Calculated properties

Crystal & Symmetry & Case & Method & Remark & Result & expt. \\
\hline
rock-salt HfC & - & - & rSCAN & - & atomic volume 12.5 Å³ per atom & - \\
BiSbTe3 & - & sheet & HSE06 & - & electron affinity (EA) 4.36 eV & - \\
barium strontium titanium oxide (BaSrTi2O6) & P4/mmm, #123 & ε = +2.4% along [100], all other strain components zero & TASK & - & calculated minimum direct band gap 2.592 eV & BaSrTi2O6 (alloy, Pm-3m): smallest direct gap 3.96 eV (film, optical transmittance) \\
t-HfO2 & - & ε = +2% along [001], all other strain components zero & PET-OMat-S (machine-learned potential) & - & lowest zone-center optical phonon frequency (negative if imaginary) 38.19 cm⁻¹ & - \\
Ti-Cr-Bi compound TiCrBi & P-62m, #189 & - & r²SCAN & doubtful & magnetization M 0.82 Bohr magnetons per atom & - \\
titanium tantalum tungsten carbide (TiTa2W2C5) & Imm2, #44 & - & r²SCAN & - & formation enthalpy -0.45 eV/atom & - \\
Co-Rh-Pd-Sn compound CoRhPdSn & F-43m, #216 & at 15 gigapascals & PET-OMat-S (machine-learned potential) & - & atomic volume 14.1 Å³ per atom & - \\
ordered Sn0.5Ge0.5Te & - & freestanding sheet, under an in-plane biaxial strain of +4% & LDA & - & m_e* 0.12 m_e & - \\
Ta-Mo compound TaMo & R-3m, #166 & - & GGA-PBEsol & - & atomic volume 16.3 Å³ per atom & - \\
Pb3C2Ge & I-4m2, #119 & - & GGA-PBE & - & formation enthalpy 1.14 eV/atom & - \\
Ba3AsPO8 & R3m & - & GLLB-SC & - & calculated minimum direct band gap 7.842 eV & - \\
nickel tin phosphide (Ni21Sn2P6) & Fm-3m, #225 & - & GGA-PBE & - & a-axis lattice constant 11.10 Å & a = 11.112 Å (C6Cr23 type) \\
Ru-Ni-Al compound RuNiAl2 & P4/mmm, #123 & - & PET-MAD-S 1.6 (machine-learned potential) & - & atomic volume 12.6 Å³ per atom & - \\
W-Mo-Ru-Co compound WMoRu2Co4 & Amm2, #38 & biaxially strained by +3% in the (001) plane & GGA-PBEsol & - & N(E) within ~0.2 eV of E_F 0.906 states/eV per atom; strain energy per atom 38.66 meV/atom; average in-plane stress (tensile positive) 16.32 GPa & - \\
Ag3Zn3AlSn & Pm & - & SevenNet-0 (machine-learned potential) & - & atomic volume 18.3 Å³ per atom & - \\
Ru-Al compound RuAl & P-6m2, #187 & - & GGA-PBEsol & - & lowest zone-center optical phonon frequency (negative if imaginary) 232.8 cm⁻¹ & - \\